Calculations on Cs$_{2}$PdBr$_{3}$Cl (space group Amm2, No. 38) with r2SCAN yield a volume of 41 Å^3/atom.
With PET-OMAD-S (machine-learned potential), we obtain for BaSrW2O8 (space group I-4) a VRH shear modulus G of 27.08 GPa, a Young's modulus E in the Hill approximation of 71.25 GPa, a largest normal-mode wavenumber at the simulation cell's Brillouin-zone center of 910.4 cm⁻¹, a ΔH$_{mix}$ relative to BaWO$_{4}$ (I41/a) and SrWO$_{4}$ (I41/a) of 8.918 meV atom⁻¹, a Hill-averaged Poisson ratio of 0.316 and a v$_{L}$ (polycrystal) of 3.952 km s⁻¹.
With WC, we obtain for RuRh2Pt (space group I-4m2) (+1% uniaxial strain along [001]) a density of states within about 0.2 eV of the Fermi energy of 1.197 states/eV per atom, a mean Fermi speed of 4.450 10⁵ m/s, an E(ε) − E(0) of 1.345 meV atom⁻¹ and a longitudinal stress in uniaxial tension (+) or compression (−) of 3.337 GPa.
Calculations on ordered Al$_{0.5}$Ga$_{0.5}$P$_{0.75}$As$_{0.25}$ (space group Fmm2, No. 42) with HSE06 yield a calculated band gap of 2.1 eV.
Calculations on HfPb$_{3}$O$_{8}$ (space group Immm, No. 71) with r2SCAN yield a volume of 14 Å^3/atom.
Calculations on Fr$_{2}$AgAsCl$_{6}$ (space group Fm$\bar{3}$m, No. 225) (-2.4% biaxial strain in the (001) plane) with HSE06 yield a calculated band gap of 2.0 eV.
With PET-OMAD-S (machine-learned potential), we obtain for VRh3 (space group Pm-3m) a VRH shear modulus G of 161.6 GPa, a Young's modulus E in the Hill approximation of 403.5 GPa, a single-crystal elastic constant C11 of 422.4 GPa, a single-crystal elastic constant C12 of 189.5 GPa, a single-crystal elastic constant C44 of 201.3 GPa and a Hill-averaged Poisson ratio of 0.248.
Calculations on ordered Ge$_{0.4375}$Si$_{0.5625}$ (space group R3m, No. 160) with r2SCAN (remark: without LO-TO splitting) yield a highest phonon wavenumber at q = 0 (without LO–TO splitting) of 497 cm⁻¹.
With HSE06, we obtain for MgCd2Zn3Se6 (space group P3m1) an effective mass of electrons of 0.13 m_0.
With PET-OMAD-S (machine-learned potential), we obtain for RbScS$_{2}$ (space group R$\bar{3}$m, No. 166) a lowest ω$_{opt}$(Γ) (< 0 if imaginary) of 87.64 cm⁻¹, a κ$_{l}$,avg (300 K) of 4.249 W/mK, an in-plane (⊥ c) lattice thermal conductivity at room temperature of 4.731 W/mK, a lattice thermal conductivity in the c direction at room temperature of 3.284 W/mK and an orientation-averaged phonon thermal conductivity at room temperature for isotopically pure material of 4.276 W/mK.
With r²SCAN+SOC, we obtain for SrPdCd$_{4}$ (space group P$\bar{6}$m2, No. 187) a ΔH$_{f}$ of -0.4 eV per atom.
Calculations on Pt4Ni3PdSi4 (space group I-42m) with WC yield a density of states within about 0.4 eV of the Fermi energy of 0.182 states/eV per atom.
With r²SCAN+D3(BJ)-ATM, we obtain for Ca$_{2}$In$_{4}$S$_{7}$O (space group R3m, No. 160) an average ε$_{∞}$ of 5.413 and a zero-frequency electronic refractive index (directional average) of 2.327.
Calculations on WRu$_{3}$ (space group Cmmm, No. 65) (on the lattice of WMo3) with r2SCAN yield an average nearest-neighbor distance ⟨d$_{NN}$⟩ of 2.716 Å and an average distance from the Ru site to its 8 nearest neighbors of 2.737 Å.
With PBEsol, we obtain for Mg$_{6}$SeTe$_{5}$ (space group R3, No. 146) (+3% biaxial strain in the (10-10) plane) a volume of 33 Å^3/atom.
Calculations on ordered HgTe$_{0.5}$Se$_{0.5}$ (space group Pmn2$_{1}$, No. 31) with PET-OMat-S+D3(BJ) (machine-learned potential) yield a ΔH$_{f}$ of -0.1 eV per atom.
Calculations on ordered Cs$_{2}$AuP$_{0.5}$As$_{0.5}$ (space group Amm2, No. 38) with PBEsol (remark: without LO-TO splitting) yield a highest phonon wavenumber at q = 0 (without LO–TO splitting) of 296 cm⁻¹.
With PBEsol+DMFT, we obtain for rosiaite-type MnSb$_{2}$O$_{6}$ a maximum long-time d-shell magnetic moment in the paramagnetic phase of 4.876 μB and a max. instantaneous d moment of 4.888 μB.
Calculations on LaLu3N2Se2F2 (space group Cm) (+1% biaxial strain in the (010) plane) with PBEsol yield a lowest ω$_{opt}$(Γ) (< 0 if imaginary) of 63.10 cm⁻¹, an average ε$_{∞}$ of 6.223 and a zero-frequency electronic refractive index (directional average) of 2.494.
With r2SCAN, we obtain for Ca$_{4}$Cu$_{3}$AuGa$_{2}$ (space group Cm, No. 8) (+1% biaxial strain in the (001) plane) a lattice parameter a of 7.014 Å, a lattice parameter b of 9.059 Å, a length of lattice vector c of 6.936 Å, a ρ$_{calc}$ of 5.325 g/cm³, an average nearest-neighbor distance ⟨d$_{NN}$⟩ of 2.746 Å and a minimum distance from Au to its nearest neighbors of 2.658 Å.
With r2SCAN, we obtain for Hf$_{2}$WAu (space group P4/mmm, No. 123) a density of states within about 0.2 eV of the Fermi energy of 0.727 states/eV per atom and a mean Fermi speed of 4.444 10⁵ m/s.
With HSE03, we obtain for ScPtNiCu (space group Pmmm, No. 47) a calculated band gap of 0.0 eV.
With HSE06, we obtain for Al$_{5}$InAs$_{6}$ (space group P$\bar{3}$1m, No. 162) (-1% uniaxial strain along [1-100]) a calculated band gap of 0.0 eV.
With LDA, we obtain for Sc$_{3}$RhZn$_{2}$ (space group P4/mmm, No. 123) a density of states within about 0.4 eV of the Fermi energy of 0.745 states/eV per atom.
Calculations on Ca$_{3}$NF$_{3}$ (space group P2$_{1}$/m, No. 11) with HSE06 yield a volume of 15 Å^3/atom.
Calculations on ZrTiTe4 (space group C2/m) with rev-vdW-DF2 yield a density of states within about 0.2 eV of the Fermi energy of 0.417 states/eV per atom.
With PBEsol on HSE06 bands with spin–orbit coupling, we obtain for ordered Mg$_{0.5}$Cd$_{0.25}$Zn$_{0.25}$O (space group P$\bar{4}$m2, No. 115) (+2% biaxial strain in the (001) plane) a μ$_{n}$ (directional avg., T = 300 K) of 165.1 cm2/V·s, an electron mobility at room temperature averaged over directions in the strained plane of 164.1 cm2/V·s and an electron mobility μ$_{e}$ normal to the strain plane at room temperature of 167.1 cm2/V·s.
With MACE-MPA-0 (machine-learned potential), we obtain for Na2LiSb (space group F-43m) a lowest ω$_{opt}$(Γ) (< 0 if imaginary) of 106.3 cm⁻¹.
Calculations on cubic perovskite BaZrO$_{3}$ with LDA yield a volume of 14 Å^3/atom. In the lab, it shows a volume of 14.73 Å³/atom (diffraction).
With r2SCAN, we obtain for monoclinic HfO2 (space group P21/c) a volume of 12 Å^3/atom. As measured, HfO2 (P21/c) has a volume of 11.53 Å³/atom (diffraction).
Calculations on CsLuSe$_{2}$ (space group P$\bar{3}$m1, No. 164) with HSE06 yield a calculated minimum direct band gap of 2.858 eV.
Calculations on SiO$_{2}$ (space group P6$_{3}$22, No. 182) with B1WC yield a volume of 16 Å^3/atom. Experimentally, SiO2 (P3221) has a volume of 12.56 Å³/atom (298 K, diffraction).